Simulation summary

compound; space group; system; expt.; theory; remark; result
hexagonal CsO2Y; P63/mmc; pressure: 6 GPa; -; HSE06; -; theoretical band gap 4.29 eV
tetragonal As4Ba2Fe2OTi2; I4/mmm; shear strain of +2.25% between the [001] and [110] directions; unstrained As4Ba2Fe2OTi2 (I4/mmm): band gap 0 eV (a metal, no gap); PBEsol; -; theoretical band gap 0.00 eV
tetragonal ordered Hf0.75Zr0.25O2; P-42m; uniaxially strained by +1% along [001]; -; LDA; -; theoretical band gap 4.32 eV
tetragonal O4TiV; P-421m; (100) in-plane biaxial strain of -3%; -; PBEsol; doubtful; ΔE vs. the undeformed cell 16.99 meV/atom
orthorhombic NbSi6Ta2; C222; (100) in-plane biaxial strain of +1.6%; -; PBE; -; "lattice constant a 4.779 Å; cell parameter along the b axis 8.469 Å; unit-cell edge length c 6.712 Å; density 7.621 g/cc; average nearest-neighbor distance 2.620 Å; minimum first-shell coordination distance d_min of Si 2.604 Å"
hexagonal MnSi; P63/mmc; -; MnSi (P213): formation enthalpy -14.48 kcal/mol (298 K); MACE-MPA-0 (machine-learned potential); -; formation enthalpy 0.25 eV atom⁻¹
Nb3Au; Pm-3n; -; a = 5.21 Å (A15); PBE; -; "density 11.00 g/cc; average nearest-neighbor distance 2.696 Å; lattice constant a 5.236 Å; ⟨d⟩ from the Nb site to its 14 NNs 3.043 Å"
hexagonal ordered InSe0.5S0.5; P63mc; -; -; PET-OMat-S+D3(BJ) (machine-learned potential); -; elastic stiffness constant C44 10.06 GPa
trigonal ordered Hf0.5Ti0.5N; P3m1; uniaxially strained by -1% along [1-100]; -; MACE-MPA-0 (machine-learned potential); -; atomic volume 10.6 Å3/atom
hexagonal diamond Si; P63/mmc; (10-10) in-plane biaxial strain of -0.5%; unstrained Si (Fd-3m): volume 20.02 Å³/atom (298 K, diffraction); SCC-DFTB (tight binding); -; atomic volume 20.2 Å3/atom
tetragonal Co3CrCu3Fe; P-4m2; -; -; PBEsol; -; "density 9.104 g/cc; average nearest-neighbor distance 2.466 Å; lattice constant a 3.505 Å; unit-cell edge length c 7.058 Å; ⟨d⟩ from the Cr site to its 12 NNs 2.473 Å"
ZnGeAs2; R3m; -; ZnGeAs2 (I-42d): formation enthalpy -73.2 kJ/mol; r2SCAN+D3(BJ); doubtful: it includes the strain energy of another functional's geometry; formation enthalpy -0.13 eV atom⁻¹
rhombohedral O8P2Pb3; -; (11-20) in-plane biaxial strain of +2%; -; HSE06@PBE; -; theoretical minimum direct band gap 4.702 eV
orthorhombic C3Ti2V; Immm; +1% biaxial strain parallel to (100), zero out-of-plane strain; -; PET-OMAD-S (machine-learned potential); -; "ΔE vs. the undeformed cell 3.467 meV/atom; average in-plane stress (tensile positive) 5.901 GPa"
La2RuAlO6; P4/mmm; at 16 GPa; -; PBEsol; -; density of states within about 0.2 eV of the Fermi energy 0.268 states/eV per atom
Y2Al3BN6; Cm; -; -; HSEsol; -; theoretical band gap 3.25 eV
hexagonal SeTeW; P63mc; (0001) in-plane biaxial strain of -1.5%; -; HSE06; -; theoretical minimum direct band gap 1.856 eV
TaMoTe4; P-6m2; -; -; rev-vdW-DF2; -; atomic volume 26.1 Å3/atom
rhombohedral CHf2NZr; R3m; -; -; PET-MAD-S 1.6 (machine-learned potential); -; atomic volume 14.7 Å3/atom
defect chalcopyrite CdGa2S4; I-4; -; -; MACE-MPA-0 (machine-learned potential); -; formation enthalpy -0.70 eV atom⁻¹
orthorhombic S2Ti; Pca21; -; S2Ti (C6, P-3m1): electron mass 1.5 m_e (single crystal, 9e+20 carriers per cm³, 298 K, n-type, Ti-rich); r2SCAN; -; effective mass of electrons 1.15 m_e
Ga8P5As3; Pm; -; -; PBEsol; -; orientationally averaged effective hole mass (harmonic average) 0.165 m_e
rhombohedral CoRuSi2V2; R-3m; -; -; PBEsol; -; atomic volume 14.2 Å3/atom
orthorhombic Bi8Ho3Ni4; Pbam; -; -; PBE; -; atomic volume 24.2 Å3/atom
Ir; -; -; shear modulus 214 GPa, Young's modulus 530 GPa (fcc, approximate), C11 580 GPa (single crystal, 300 K), C12 242 GPa (single crystal, 300 K); PBE; -; "density of states within about 0.2 eV of the Fermi energy 0.975 states/eV per atom; average Fermi velocity 7.500 10⁵ m/s; Hill shear modulus 222.8 GPa; E_Hill 551.1 GPa; elastic stiffness constant C11 587.9 GPa; elastic stiffness constant C12 229.9 GPa"
Cd2SSe; P3m1; -; -; PET-OMat-S (machine-learned potential); without LO-TO splitting; highest Γ-point phonon frequency 247 cm^-1
rhombohedral Mn3O6Ti; R3; -; -; r2SCAN; -; largest single-site spin moment (m_max) 4.287 μ_B
Pt2Ni2SiGe3; Pm; -; -; PBEsol; -; density of states within about 0.2 eV of the Fermi energy 0.308 states/eV per atom
cubic ordered Mg0.75Cd0.25; Pm-3m; -; -; RPBE; -; atomic volume 22.7 Å3/atom
rhombohedral Al4C5HfZr; R3m; -; -; WC; doubtful: it includes the strain energy of another functional's geometry; formation enthalpy -0.44 eV atom⁻¹
B2 YZn; Pm-3m; -2% biaxial strain in the (111) plane; unstrained YZn (Pm-3m): volume 22.90 Å³/atom (diffraction); PET-MAD-S 1.6 (machine-learned potential); -; atomic volume 22.1 Å3/atom
trigonal Te; P3221; +3.6% uniaxial strain along [0001], other dimensions held; unstrained Te (trigonal, P3121): highest zone-centre phonon 140 cm⁻¹ (300 K, Raman scattering); SevenNet-l3i5+D3(BJ) (machine-learned potential); "doubtful: it relaxed to a cell whose proportions differ from the given one's by over 8%; without LO-TO splitting"; highest Γ-point phonon frequency 86 cm^-1